Benchmark for C10H4S4 (C2221)

Volume: calculated: r2SCAN+rVV10 12.94 Å³/atom | measured: 13.57 Å³/atom (293 K, diffraction)